Crystal	Symmetry	Theory	Result	experiment
rhombohedral tetracesium lead hexabromide	-	HSEsol	highest vibrational frequency at Γ including longitudinal-transverse optical splitting 130 cm-1	-
ErAu2	I4/mmm	B3LYP	unit cell dimension a 3.768 angstrom; lattice constant c 9.068 angstrom	a = 3.662, c = 8.92 Å (MoSi2 type)
rock-salt NaCl	Fm-3m	DFT (PBE)	unit cell dimension a 5.693 angstrom	a = 5.639 Å (sodium chloride structure, 298 K)
Gd4GaSbS9	Aea2	r2SCAN0	heat of formation -1.8 eV/atom	-
Bi2MnTe4	R-3m	SCAN	heat of formation -0.2 eV/atom	-
cubic Sc2O3	Ia-3	revPBE+D3	static dielectric constant ε_0 17	static permittivity 14 (bixbyite)
fct iron platinum	-	BLYP	spin magnetic moment of Fe 3.00 μB; spin magnetic moment of Pt 0.38 μB	ordered moment 2.8 μB (for Fe, by neutron diffraction, on a bulk sample)
CsCl-type cesium iodide	-	MS2	longitudinal sound speed 2.19 km/s; transverse sound speed c_T 1.27 km/s; θ_D 114 K	longitudinal speed of sound 2.225 km/s (CsCl type, 286 K, Hill average from single-crystal constants, ultrasonic pulse), transverse speed of sound 1.276 km/s (CsCl type, 286 K, Hill average of single-crystal elastic constants, ultrasonic pulse), Debye temperature 114 K (from elastic constants)